{"compound": "MgSiN2", "space_group": "R3m", "method": "HSE06", "theoretical energy band gap [eV]": 2.83, "experiment": "MgSiN2 (wurtzite-type superstructure, orthorhombic, Pna21): band gap 5.6 eV (powder, X-ray absorption and emission spectroscopy)"}
{"compound": "Zn2CdSSe2", "space_group": "P3m1", "system": "at p = 0.5 GPa", "method": "GW (G₀W₀@PBE)", "theoretical energy band gap [eV]": 1.98}